intermetallic NbNi2Cu [P4/mmm] was studied in HISS, where its lowest zone-center optical phonon frequency (negative if imaginary) equals -82.83 cm-1.
Be2CuGaTe4 (beryllium copper gallium telluride) [I-42m] was studied in GAM, where its mean clamped-ion dielectric constant equals 9.356 and its orientationally averaged refractive index in the long-wavelength limit equals 3.059.
ordered YGa1.5Al1.5 [Pmmm] was studied in HSE06 (remark: without LO-TO splitting), where its top zone-centre optical mode equals 283 cm-1.
Within HSE06, MnNiCu2 [I-4m2] is found to have a volume of 12.4 Å3/atom.
ZnLaPN [R3m] was studied in HSE06 (remark: without LO-TO splitting), where its top zone-centre optical mode equals 565 cm-1.
intermetallic HfTiPd4Al2 [P-6m2] was studied in PET-OMat-S (machine-learned potential), where its formation enthalpy equals -0.76 eV/atom.
Within MS1, K2SrI4 (potassium strontium iodide) [C2/m] (remark: doubtful) is found to have an electron effective mass of 0.41 m₀.
ordered ZnS0.25Te0.75 [P3m1] was studied in PET-OMat-S (machine-learned potential) (remark: without LO-TO splitting), where its top zone-centre optical mode equals 284 cm-1.
Rb2CdZnP2 (rubidium cadmium zinc phosphide) [P-6m2] was studied in HSE06, where its theoretical VBM–CBM gap equals 0.82 eV.
B5P2AsSb2 [R3m] was studied in r2SCAN, where its ρ equals 4.940 g/cm3, its average distance from each atom to its closest neighbor equals 2.042 Å, its lattice constant a equals 3.454 Å, its unit-cell edge length c equals 42.40 Å and its average distance from the B site to its 4 nearest neighbors equals 2.119 Å.
Al2Ga2BAs5 [R3m] (under biaxial strain of +1% in the (10-10) plane) was studied in PBEsol+D3(BJ) (remark: doubtful: the gap is so narrow that the bands may be crossed or inverted), where its theoretical minimum vertical band gap equals 0.128 eV.
Measurements on Bi2Se3 (trigonal layered, R-3m) find a band gap of 0.2 eV (optical measurement). Within r2SCAN+D3(BJ), Bi2Se3 (bismuth selenide) [P-3m1] is found to have a theoretical VBM–CBM gap of 0.76 eV.